Y2Pd2Pb (P4/mbm): theory against experiment

### Lattice constant c
| source | value | notes |
|---|---|---|
| experiment | 3.678 Å | diffraction |
| GGA-PBEsol | 3.666 Å | calculated |
| r²SCAN | 3.714 Å | calculated |

### Lattice constant a
| source | value | notes |
|---|---|---|
| experiment | 7.726 Å | diffraction |
| GGA-PBEsol | 7.709 Å | calculated |
| r²SCAN | 7.785 Å | calculated |

### Volume
| source | value | notes |
|---|---|---|
| experiment | 21.95 Å³/atom | diffraction |
| PET-OMat-S (machine-learned potential) | 22.86 Å³/atom | calculated |
| vdW-DF-cx | 21.97 Å³/atom | calculated |
| PET-OMAD-S (machine-learned potential) | 21.77 Å³/atom | calculated |
| r²SCAN | 22.51 Å³/atom | calculated |
| GGA-PBE | 22.87 Å³/atom | calculated |
| GGA-PBEsol | 21.79 Å³/atom | calculated |